First-principles data

## Mn2CuAl3 (space group Cmmm)
DFT (r2SCAN) results
formation energy: -0.3 eV/atom

## MgPd5P (space group P4/mmm)
DFT (r2SCAN) results
density: 9.25 g/cm³
energy above competing phases: -50 meV/atom
cohesive energy: 4.26 eV/atom
states at Fermi level: 0.26 per eV per atom

## Li3Ba3Ag2 (space group Cmcm)
r2SCAN+rVV10 results
density: 4.10 g/cm³
energy above competing phases: 17 meV/atom
cohesive energy: 2.34 eV/atom
states at Fermi level: 0.66 per eV per atom

## Ca2CdP2 (space group Cmc2_1)
DFT (r2SCAN) results
electronic permittivity by r2SCAN: 8.30

## Pb6S5 (space group C2/m)
optB86b-vdW results
formation energy: -0.5 eV/atom

## Sc3Te4 (space group Cmmm)
DFT (r2SCAN) results
bulk modulus: 50 GPa

## NbVO4 (space group C2/m)
r2SCAN+U results
bulk modulus: 178 GPa

## Zr2TiN (space group P63/mmc)
r2SCAN, from the Fermi surface results
mean plasma frequency: 3.27 eV

## Ca2LaRuO6 (space group Pc)
Boltzmann equation in the hybrid HSE06 results
share of the lattice thermal conductivity that is tunnelling between modes at 300 K by the Boltzmann equation in HSE06: 21.65 %
mean width of the phonons, as a share of their frequency, in HSE06 at 300 K: 3.3 %

## MgZn2Se3 (space group Imm2)
r2SCAN+rVV10 results
lattice thermal conductivity in its best direction at 300 K by the Boltzmann equation in r2SCAN: 14.82 W/(m K)

## Mo2B3 (111) surface (space group Cmcm)
DFT (r2SCAN) results
surface energy: 1.9 J/m2

## PdZnIn (space group Pnma)
r2SCAN+rVV10 results
volume: 17 Å³/atom

## HgAsO3 (space group P-31m)
r2SCAN+rVV10 results
density: 6.91 g/cm³
energy above competing phases: -8 meV/atom
cohesive energy: 3.56 eV/atom

## CsSn2(AsO4)3 (space group R-3), temperature: 900, bands: hse06, carriers: holes, doping: 19
strained cells' levels (r2SCAN, without spin-orbit coupling) results
holes' deformation potential: 1.3 eV

## AcSiSe3 (space group P2_1/c)
DFT (r2SCAN) results
formation energy: -1.5 eV/atom

## orthorhombic CaZrO3 (space group Pnma)
r2SCANh, of the electrons alone, at long wavelengths results
birefringence: 0.018
refractive index: 2.015
measured: refractive index 2.06 (orthorhombic perovskite, at 589 nm, greatest principal value)

## SnS2 (space group Fd-3m)
Meep, on r2SCAN with the gap of HSE06 results
wire-grid extinction ratio at 248 nm: 39.3 dB
wire-grid transmittance at 248 nm: 26 %

## PtSnO4 (space group P2/m)
G0W0 with the Wannier-Mott model (from r2SCAN) results
remark: with the binding by the Wannier-Mott model
computed optical gap by G0W0 and the Bethe-Salpeter equation: 0.95 eV
energy of the lowest direct exciton by G0W0 and the Bethe-Salpeter equation: 0.95 eV

## BaLaMgRuO6 (space group I-4)
hybrid DFT (HSE06) results
computed least direct gap: 2.60 eV
computed band gap with spin-orbit coupling: 2.46 eV

## ordered MoTe0.5Se1.5 (space group P3m1)
r2SCAN+rVV10 results
computed least direct gap: 1.06 eV
measured: MoTe0.5Se1.5 (alloy, P63/mmc): optical gap 1.42 eV (1 layer, photoluminescence peak)

## O3-LiTiS2
r2SCAN+rVV10 results
density: 3.08 g/cm³
energy above competing phases: 9 meV/atom
cohesive energy: 4.82 eV/atom
states at Fermi level: 0.30 per eV per atom

## α-PbO2-type MgF2 (110) surface
DFT (r2SCAN) results
surface energy: 0.8 J/m2

## Mn4Co5Ga (space group P4/mmm)
r2SCAN, with independent particles results
film's extinction coefficient k at 248 nm: 2.57
film's refractive index n at 248 nm: 1.40

## Ag2B2SeS3 (space group C2)
Boltzmann equation in r2SCAN results
share of the lattice thermal conductivity that is tunnelling between modes at 300 K by the Boltzmann equation in r2SCAN: 13.68 %
ratio of the best direction's lattice thermal conductivity to the worst's at 300 K by the Boltzmann equation in r2SCAN: 1.18
lattice thermal conductivity in its worst direction at 300 K by the Boltzmann equation in r2SCAN: 1.31 W/(m K)
mean width of the phonons, as a share of their frequency, at 300 K by the Boltzmann equation in r2SCAN: 3.47 %
mean lattice thermal conductivity in r2SCAN at 300 K: 1.46 W/(m K)